Calculated properties

At the HISS level, monoclinic K2ThCu2S4 [No. 12] (P = 6 GPa) shows a calculated band gap of 2.1 eV. In experiments on K2ThCu2S4 (C2/m) at ambient pressure, the band gap is 2.17 eV (optical measurement).

According to DFT (r2SCAN), tetragonal Zr4AlSn [No. 97] has a calculated band gap of 0.0 eV.

At the DFT-LDA level, tetragonal CsAgC2 [No. 131] shows a calculated band gap of 2.4 eV.

At the r2SCANh level, Ag4S3O3 [P1] (remark: doubtful) shows a calculated band gap of 0.8 eV.

At the HISS level, trigonal CoCu2Pd2 [No. 156] (P = 16 GPa) shows a calculated band gap of 0.0 eV.

At the mBEEF level, Pb2CuAuO4 [P4/mmm] (on the lattice of Ba2CuAuO4) shows a calculated band gap of 0.0 eV.

At the DFT (r2SCAN) level, CdZn3S4 [P3m1] shows a calculated band gap of 2.1 eV. In the lab, Cd0.25Zn0.75S (alloy, P63mc) shows a band gap of 3.2 eV (film, optical absorption).

According to BLYP, NbNiCu2 [Pmmn] has a calculated band gap of 0.0 eV.

According to hybrid DFT (HSE06), rhombohedral ordered In0.5Al0.5P0.5As0.5 [No. 160] has a calculated band gap of 2.0 eV.

At the DFT (PBEsol) level, trigonal InAl2NP2 [No. 156] (P = 4 GPa) (remark: doubtful: the gap is so narrow that the bands may be crossed or inverted) shows a calculated band gap of 0.1 eV.

At the hybrid DFT (HSE06) level, CaMgO2 [P4/nmm] shows a calculated band gap of 4.4 eV.

According to hybrid DFT (HSE06), wurtsalt ZnZrN2 (+3% biaxial strain in (0001), no Poisson relaxation) has a calculated band gap of 3.2 eV.

At the r2SCANh+SOC level, monoclinic ordered CuScS0.5Te1.5 [No. 5] shows a calculated band gap of 0.4 eV.

According to MS2, CuAl3As2Se2 [P-4m2] has a calculated band gap of 1.3 eV.

At the PBE0@PBE level, monoclinic YTlTe2 [No. 12] (remark: doubtful) shows a calculated band gap of 1.6 eV.

According to r2SCAN0, rhombohedral CaHgI2 [No. 166] has a calculated band gap of 5.1 eV.

According to r2SCANh+SOC, Ag3NbS3Se [R3m] has a calculated band gap of 2.4 eV.

According to DFT (PBEsol), monoclinic BiO2 (bismuth tetroxide) [No. 15] (uniaxially strained by +3% along [001]) has a calculated band gap of 1.3 eV. In the lab, unstrained BiO2 (C2/c) shows a band gap of 2.0 eV (powder).

At the hybrid DFT (HSE06) level, rhombohedral ordered CdS0.25Se0.75 [No. 166] (remark: doubtful) shows a calculated band gap of 0.5 eV.

At the SCAN level, LaTi2Ge4 [I4/mmm] shows a calculated band gap of 0.0 eV.

At the RS-DDH+SOC level, monoclinic Ag2SrO2 [No. 15] shows a calculated band gap of 3.0 eV.

At the r2SCANh level, rhombohedral ordered In0.25Ga0.75P0.75Sb0.25 [No. 160] (biaxially strained by +1% in the (0001) plane) shows a calculated band gap of 0.4 eV.

At the DFT (PBEsol) level, monoclinic ordered Cd2PbSe1.5S0.5Te [No. 5] shows a calculated band gap of 0.9 eV.

According to DFT (PBEsol), monoclinic Ga2Al4PNAs4 [No. 8] (under +4.5% shear between [001] and [010]) has a calculated band gap of 0.2 eV.